{"compound": "HfSnS4", "space_group": "P-3m1", "method": "r²SCAN+D3(BJ)", "a-axis length [Å]": 3.639, "cell length c [Å]": 23.63, "D_calc [g/cm3]": 5.214, "average nearest-neighbour interatomic distance [Å]": 2.551}
{"compound": "C6FI2N3O6", "space_group": "C2", "method": "r²SCAN+D3(BJ)", "m_h* (harmonic average over directions) [m₀]": 4.367}
{"compound": "cubic AsFe₃", "space_group": "Pm-3n", "method": "GGA-PBEsol", "heat of formation [eV/atom]": -0.08}
{"compound": "monoclinic NbO₅Ta₃", "space_group": "Cm", "system": "on the lattice of Ta3NbN5", "method": "vdW-DF-cx", "mean density of states in a window of roughly ±0.2 eV centred on E_F [states/eV per atom]": 0.334}
{"compound": "orthorhombic As₄BaCaMg₄", "space_group": "Cmmm", "method": "r²SCAN", "median ħω of optical transitions [eV]": 3.912}
{"compound": "tetragonal BaCu₂F₂S₂Sr", "space_group": "P4mm", "method": "LDA", "Voigt–Reuss–Hill shear modulus [GPa]": 41.92, "E_VRH [GPa]": 108.7, "elastic stiffness constant C11 [GPa]": 157.4, "elastic stiffness constant C12 [GPa]": 46.76, "elastic stiffness constant C13 [GPa]": 69.03}
{"compound": "CdI2-type SiS2", "space_group": "P-3m1", "system": "+6.75% shear strain between [0001] and [11-20]", "method": "rev-vdW-DF2", "remark": "doubtful", "m_h* (harmonic average over directions) [m₀]": 0.642}
{"compound": "cubic Co₇Mn", "space_group": "Fm-3m", "method": "MEAM (force field)", "incompressibility [GPa]": 193}
{"compound": "monoclinic silicon tetrafluoride (SiF₄)", "space_group": "C2/c", "system": "+1% biaxial strain in the (001) plane", "method": "HSE06+BSE", "binding energy E_bind of the lowest momentum-direct exciton [eV]": 3.327, "lowest optically allowed excitonic transition energy [eV]": 8.040, "589 nm refractive index with excitonic contributions included": 1.354}
{"compound": "rhombohedral Ag₂AlCl₆Na", "space_group": "R3", "system": "+2.4% biaxial strain in the (10-10) plane", "method": "r²SCAN", "remark": "doubtful", "m_h* (harmonic average over directions) [m₀]": 4.016}
{"compound": "Zr4FeNiSb2", "space_group": "Pm", "method": "r²SCAN", "mean atomic volume [A^3/atom]": 19.9}
{"compound": "Ruddlesden-Popper Ba2SnO4", "space_group": "I4/mmm", "system": "at 3 GPa", "method": "HSE", "mean atomic volume [A^3/atom]": 15.9, "observed": "Ba2SnO4 (I4/mmm) at ambient pressure: volume = 16.17 Å³/atom (diffraction)"}
{"compound": "orthorhombic LaP₄ScY₂", "space_group": "Cmmm", "method": "r²SCAN", "theoretical band gap [eV]": 0.00}
{"compound": "rhombohedral F₆NiSb", "space_group": "R-3", "method": "WC", "remark": "doubtful: it relaxed to a cell whose proportions differ from the given one's by over 8%", "theoretical band gap [eV]": 0.00}
{"compound": "rhombohedral Ca₂Ni₉Sr", "space_group": "R-3m", "method": "OFR2", "remark": "doubtful: it includes the strain energy of another functional's geometry", "heat of formation [eV/atom]": -0.09}
{"compound": "orthorhombic AlIr₆Mg₅", "space_group": "Immm", "method": "vdW-DF-cx", "mean density of states in a window of roughly ±0.4 eV centred on E_F [states/eV per atom]": 0.710}
{"compound": "Fe3PdPtNi7", "space_group": "Pmmm", "method": "HSE", "heat of formation [eV/atom]": -0.28}
{"compound": "tetragonal AgPt₅Si", "space_group": "P4/mmm", "method": "HISS+SOC", "theoretical band gap [eV]": 0.00}
{"compound": "tetragonal AlCoRu", "space_group": "I4mm", "method": "MACE-MPA-0 (machine-learned potential)", "mean atomic volume [A^3/atom]": 12.5}
{"compound": "β-cesium lead bromide", "system": "+2.4% biaxial strain in the (001) plane", "method": "PET-MAD-S 1.6 (machine-learned potential)", "strain energy [meV per atom]": 5.182, "direction-averaged in-plane stress σ_ip (positive for tension) [GPa]": 0.787}
{"compound": "Mg5Zr4", "space_group": "I4/mmm", "method": "EAM (force field)", "lowest zone-center optical phonon frequency (negative if imaginary) [cm-1]": 108.1}
{"compound": "hexagonal Al₄C₄Si", "method": "GGA-PBEsol", "incompressibility [GPa]": 175, "observed": "bulk modulus = 182 GPa (powder, 295 K, energy-dispersive synchrotron X-ray diffraction to 6 GPa)"}
{"compound": "monoclinic NiO₄V", "space_group": "C2/m", "system": "+3% uniaxial strain along [010]", "method": "r²SCAN", "net magnetic moment μ [μB/atom]": 0.17}
{"compound": "C2H9N11O8", "space_group": "C2/c", "method": "r²SCAN+D3(BJ)", "remark": "doubtful", "conduction-band effective mass [m₀]": 5.63}